PBE+D3 run on Ca2PbO4 (calcium plumbate) in Pbam, no. 55, (010) slab, film thickness 19.8 Å finished: E_vac − E_VBM = 4.9 eV
WC run on Pd2InSb, (100) film, about 8 Å thick (on the ordered crystal's own axes) finished: average DOS within approximately ±0.2 eV of the Fermi level = 0.449 states/eV per atom
r²SCAN run on Sn2SSe3 in P2_1/m, no. 11 (remark: doubtful) finished: me* = 0.35 m₀
GGA-PBEsol run on MgCd2Pr in Fm-3m, no. 225 (remark: doubtful: it includes the strain energy of another functional's geometry) finished: mixing energy relative to Mg3Pr and Cd3Pr in the Fm-3m structure = -64.38 meV/atom
GGA-PBE run on LiAuSn in P6_3/mmc, no. 194, (11-20) slab, film thickness 4.7 Å finished: γ_surf = 0.6 J m-2
GGA-PBEsol run on ZrCuSiAs in P4/nmm, no. 129, germanium substitutional on arsenic, substitution level 1/8 finished: substitutional energy = 0.4 eV
HSE run on chalcostibite CuSbS2 in Pnma finished: theoretical Eg = 1.6 eV; vs experiment: band gap 1.5 eV (direct, p-type)
r²SCAN run on LiCr3O8 in Pnnm, no. 58, neutral oxygen interstitial, 48-atom supercell (remark: not the ground state) finished: largest atomic shift in the host crystal = 0.364 Å
HSE run on In2GaAlO6 in P-6m2, no. 187 finished: theoretical widest band gap in the vicinity of the Fermi level = 3.515 eV, theoretical E_gap (HOMO-LUMO) = 3.515 eV
GFN1-xTB (tight binding) run on diamond-cubic Ge in Fd-3m finished: atomic volume = 24 Å^3/atom; vs experiment: volume 22.63 Å³/atom (298 K, diffraction)
GGA-PBEsol run on HfGeO4 (hafnium germanate) in Cmmm, no. 65, (100) slab, film thickness 9.7 Å finished: average nearest-neighbour interatomic distance = 1.911 Å, slab thickness between the outermost nuclei = 9.173 Å, separation of the closest pair of atoms = 1.811 Å
DFT-LDA run on V2NbN3 in P-6m2, no. 187, neutral nitrogen monovacancy (next to 3 Nb and 3 V), 24-atom supercell finished: average DOS within approximately ±0.4 eV of the Fermi level = 0.396 states/eV per atom